Simulation summary

Q: What does DFT (LDA) give for alpha-magnesium pyrovanadate (-3% [010] uniaxial strain, lateral dimensions fixed)?
A: The strain energy per atom is 5.779 meV per atom and the uniaxial stress σ (positive in tension) is -5.435 GPa.

Q: What does PET-MAD-S 1.6 (machine-learned potential) give for ZnHgMg3S5 in R3m?
A: The average volume per atom is 22.7 Å3/atom.

Task: estimate the DFT-PBEsol result for BaSrCu3O5 in C2/m (C2/m order with 80% unlike pairs).
Answer: DOS within ~0.4 eV of E_F 0.278 states/eV per atom and ΔE vs. Amm2 order -2.681 meV per atom

Task: estimate the DFT-PBEsol result for AlZr3N in Cmcm (under uniaxial strain of +1% in the [010] direction).
Answer: DOS within ~0.2 eV of E_F 0.632 states/eV per atom, strain energy per atom 0.838 meV per atom and uniaxial stress σ (positive in tension) 1.574 GPa

Q: What does PET-MAD-S 1.6 (machine-learned potential) give for Hg4Cd2S3Se3 in Cm?
A: The softest optical mode frequency at q = 0 (negative if unstable) is 18.17 cm-1.

Q: What does DFT-PBEsol give for HgZnRb2F6 in Fm-3m?
A: The longitudinal sound speed in the polycrystalline material is 4.115 km/s, the transverse wave speed c_T in a polycrystalline solid is 1.947 km/s and the elastic-constant Debye temperature T_D is 258.6 K.

Q: What does HSE06+D3(BJ) give for Ti4Se7Te in P3m1?
A: The DOS within ~0.4 eV of E_F is 0.216 states/eV per atom.

Q: What does DFT-PBEsol give for ε-Fe3Ge (parallel spins)?
A: The average volume per atom is 11.5 Å3/atom.
As measured, Fe3Ge (P63/mmc) has a volume of 12.21 Å³/atom (diffraction).

Q: What does DFT-PBEsol give for alpha-Ga4GeO8 in C2/m (+1.5% uniaxial strain along [010])?
A: The average volume per atom is 11.0 Å3/atom.
Experimentally, unstrained Ga4GeO8 (C2/m) has a volume of 10.84 Å³/atom (diffraction).

Task: estimate the r2SCANh result for Zr2TiPtS8 in P2/m (+3.6% uniaxial strain along [010]).
Answer: calculated smallest valence-to-conduction band gap at the same k-point 1.321 eV

Task: estimate the DFT (r2SCAN) result for ZnIrFeTi in F-43m (AFM ↑↑↓↓).
Answer: magnetic moment 0.00 μB per atom

Q: What does AM05 give for SiGe7 in P-4m2 (under uniaxial strain of -3% in the [001] direction)?
A: The average volume per atom is 22.5 Å3/atom.

Task: estimate the HLE17 result for Mn2CaO8 in P-3m1 (remark: doubtful).
Answer: hole effective mass (harmonic mean over directions) 3.755 m₀

Q: What does N12 give for Hg3CdSTe3 in Amm2 (at the lattice parameters of MgHg3STe3)?
A: The modulus of rigidity (Hill average) is 13.83 GPa, the Young's modulus E in the Hill approximation is 37.51 GPa, the Poisson's ratio (Hill) is 0.356, the longitudinal sound speed in the polycrystalline material is 2.917 km/s, the transverse wave speed c_T in a polycrystalline solid is 1.380 km/s and the elastic-constant Debye temperature T_D is 145.2 K.

Q: What does PET-OMAD-S (machine-learned potential) give for B2 AgSc (remark: without LO-TO splitting)?
A: The maximum zone-center phonon frequency (no LO-TO splitting) is 171 cm-1.

Q: What does HSE06+BSE give for SrBaCl4 in P4/mmm (biaxially strained by +2.4% in the (110) plane, cell otherwise fixed)?
A: The refractive index at 589 nm including excitonic effects is 1.838.